Simulation summary

AgFe<sub>2</sub>Ge [P-3, trigonal] by r2SCAN meta-GGA → formation energy 0.0 eV per atom
AlGeMn<sub>2</sub> [P4/mmm, tetragonal] by r2SCAN meta-GGA → volume 14 Å³ per atom
GePa<sub>2</sub>S [P4/mmm, tetragonal] by r2SCAN meta-GGA → volume 23 Å³ per atom
GeNiTi [Pnma, orthorhombic], without spin polarization by r2SCAN meta-GGA → formation energy -0.7 eV per atom
Co5Si3 [Cmmm] by r2SCAN meta-GGA → largest atomic moment 1.20 μB, magnetisation 0.00 T, size of the spin polarisation at Fermi level 0.00 %, lead of parallel spins over the best other order -16.4 meV per magnetic atom
BrCl<sub>6</sub>MnRb<sub>2</sub> [C2/m, monoclinic] by HSE06 hybrid DFT → calculated least direct gap 2.71 eV, density 2.70 g/cm³, energy above competing phases 13 meV/atom
H<sub>6</sub>PSi<sub>3</sub> [I2<sub>1</sub>3, cubic] by r2SCAN meta-GGA → volume 45 Å³ per atom
Cr<sub>2</sub>GaN MAX phase(10-12) slab by r2SCAN meta-GGA → surface energy 1.6 J/m²
AsFTi<sub>2</sub> [P2<sub>1</sub>/m, monoclinic] by r2SCAN+rVV10 → density 5.42 g/cm³, energy above competing phases 87 meV/atom, cohesive energy 5.27 eV/atom, states at Fermi level 0.45 per eV per atom
C<sub>2</sub>Cr<sub>5</sub>Se [Cmmm, orthorhombic] by r2SCAN meta-GGA → largest atomic moment 3.63 μB, magnetisation 0.12 T, size of the spin polarisation at Fermi level 40 %
Ir<sub>12</sub>MnMo<sub>3</sub> [P-6m2, hexagonal] by r2SCAN meta-GGA (remark: the magnetic order is undecided) → net magnetic moment 0.0 μB per atom
silver astatide (AgAt) [F-43m, cubic] by the relaxation of a second structure type (r2SCAN+rVV10) → calculated functional's gap in the rock-salt form 0.51 eV
Ba2TiSiP4 [Fddd] by PET-MAD, harmonic, on a structure that the potential relaxed and DFT didn't → lowest optical phonon at Γ (negative if imaginary) by a learned potential 33 cm⁻¹, highest phonon at Γ without the LO shift by a learned potential 487 cm⁻¹, lowest phonon among the waves that double the cell (negative if imaginary) by a learned potential 27 cm⁻¹, most imaginary phonon (negative, or 0 if there is none) by a learned potential 0 cm⁻¹, top of the phonon spectrum by a learned potential 496 cm⁻¹, mean phonon frequency by a learned potential 211 cm⁻¹
Ag<sub>2</sub>Hg<sub>3</sub>Se<sub>4</sub> [P-43m, cubic] by r2SCAN+rVV10 → formation energy -0.1 eV per atom
ordered K<sub>0.5</sub>Na<sub>0.5</sub>Ba<sub>0.75</sub>Sr<sub>0.25</sub>Ir<sub>3</sub>Ge<sub>3</sub> [P4mm, tetragonal] by r2SCAN meta-GGA → volume 21 Å³ per atom
BeNOSc [Pca2<sub>1</sub>, orthorhombic] by r2SCAN, from the elastic constants → longitudinal sound speed of a polycrystal 9.87 km/s, shear sound speed of a polycrystal 5.76 km/s, Debye temperature from the elastic constants 895 K
AlCu<sub>2</sub>FeS<sub>4</sub> [I-42m, tetragonal] by r2SCAN meta-GGA → net magnetic moment 0.0 μB per atom
IrO<sub>5</sub>Sr<sub>3</sub> [Pnnm, orthorhombic] by r2SCAN meta-GGA → density 6.76 g/cm³, energy above competing phases 24 meV/atom, cohesive energy 5.33 eV/atom, states at Fermi level 0.23 per eV per atom
Cs6MgTl6Sn6 [R-3] by r2SCAN meta-GGA → volume 42 Å³ per atom
BGeO<sub>5</sub>P [C2/c, monoclinic] by PET-MAD, harmonic, on a structure that the potential relaxed and DFT didn't → lowest optical phonon at Γ (negative if imaginary) by a learned potential 59 cm⁻¹, highest phonon at Γ without the LO shift by a learned potential 1207 cm⁻¹, lowest phonon among the waves that double the cell (negative if imaginary) by a learned potential 33 cm⁻¹, top of the phonon spectrum by a learned potential 1215 cm⁻¹
AuGaSiO5 [P2/m] by r2SCAN meta-GGA → net magnetic moment 0.0 μB per atom
epsilon-Cu<sub>3</sub>Sn [Pmmn, orthorhombic] by r2SCAN meta-GGA → volume 14 Å³ per atom [observed: volume = 14.05 Å³/atom (diffraction)]
AlAuGa [R-3m, rhombohedral] by r2SCAN meta-GGA → formation energy -0.3 eV per atom
GdIrO3 [Pnma] by r2SCAN meta-GGA → volume 12 Å³ per atom